First-principles data

Hg₂ZnTe₃ [C2, no. 5], +1% equibiaxial strain in (001) by DFT-PBE -> volume 32 Å³ per atom
NiAuAg₂In₂ [P3m1, no. 156] by SevenNet-0 (machine-learned potential) (remark: without LO-TO splitting) -> highest Γ-point phonon frequency 143 cm^-1
CuAu-ordered Ga₀.₅Al₀.₅N, under biaxial strain of +3% in the (110) plane, other dimensions fixed by DFT-HSE06 -> calculated E_gap 3.6 eV
CrTiHfN₃ [I4mm, no. 107], shear strain of +2.25% between the [110] and [001] directions by CHGNet 0.3.0 (machine-learned potential) -> strain energy 0.697 meV/atom, τ_shear 0.987 GPa
Al₃PAsSb [P3m1, no. 156] by DFT-PBEsol (remark: doubtful: it includes the strain energy of another functional's geometry) -> formation energy -0.3 eV per atom
Hf₂SnS₆, ultrathin sheet, constrained to the Hf₂TiS₆ lattice by DFT-PBEsol -> electron affinity (EA) 5.3 eV
ZrO2 [P42/nmc] by GW (G0W0 from PBE) -> calculated E_gap 5.5 eV [experiment: band gap = 5.8 eV (tetragonal)]
zirconium diselenide [P4₂/nmc, no. 137] by optB88-vdW -> calculated E_gap 0.5 eV [experiment: ZrSe2 (phase not stated): band gap = 1.2 eV (single crystal, 298 K, indirect, E perpendicular to c, optical transmission)]
MgCd2Zn3O6 [Cm], -1.5% uniaxial strain along [001] by DFT-PBEsol -> a 12.45 Å, b-axis length 3.350 Å, length of lattice vector c 7.864 Å, ρ 5.680 g/cm^3, average nearest-neighbor distance ⟨dNN⟩ 2.003 Å, shortest Cd nearest-neighbour distance 2.153 Å
YSc₂In₂N₅ [R3m, no. 160] by PET-OMAD-S (machine-learned potential) -> volume 12 Å³ per atom
NbWSi₂ [Pmmm, no. 47], under an applied pressure of 3 GPa by r2SCAN+rVV10 -> volume 15 Å³ per atom
Ti4Si3Ge [P2/m], +2% biaxial strain in the (100) plane by rSCAN -> DOS near EF (about ±0.2 eV) 0.499 states/eV per atom
Cs2HfPCl [P-6m2] by PET-OMat-S (machine-learned potential) (remark: without LO-TO splitting) -> highest Γ-point phonon frequency 292 cm^-1
WTi₃CN₃ [P3m1, no. 156], uniaxially strained by +1.5% along [11-20] by GFN1-xTB (tight binding) -> volume 10 Å³ per atom
full-Heusler MnCo₂Sb by PET-OMat-S (machine-learned potential) -> volume 14 Å³ per atom
yttrium fluoride [P-3m1, no. 164] by DFT-r2SCAN -> volume 15 Å³ per atom [experiment: YF3 (Pnma): volume = 11.95 Å³/atom (diffraction)]
GePb₃C₃Sn [Pmm2, no. 25] by DFT-PBEsol -> volume 20 Å³ per atom
C [Fd-3m], -0.5% uniaxial strain along [110] by Tersoff (force field) -> volume 6 Å³ per atom [experiment: unstrained C (Fd-3m): volume = 5.67 Å³/atom (323 K, diffraction)]
Hf₂Nb [P-3m1, no. 164], under an applied pressure of 4 GPa by DFT-PBE -> a 3.178 Å, length of lattice vector c 14.13 Å, ρ 12.09 g/cm^3, average nearest-neighbor distance ⟨dNN⟩ 2.916 Å, shortest Hf nearest-neighbour distance 2.954 Å, maximum first-shell bond length around hafnium 3.178 Å
Heusler FeCo₂In, uniaxially strained by -2% along [111] by DFT-PBEsol -> total magnetic moment per atom 1.3 Bohr magnetons per atom
cubic aluminum phosphide, +0.5% equibiaxial strain in (110) by DFT (LDA) -> volume 20 Å³ per atom
Cu₆CoO₄ [P4₂/nmc, no. 137] by PBE+U -> volume 12 Å³ per atom
Hf3SnO8 [P-4m2], at 2 GPa by DFT-r2SCAN -> electron effective mass 0.47 m₀
SnCdS₂ [P4/mmm, no. 123] by rVV10 -> a 4.037 Å, length of lattice vector c 5.705 Å, ρ 5.273 g/cm^3, average nearest-neighbor distance ⟨dNN⟩ 2.853 Å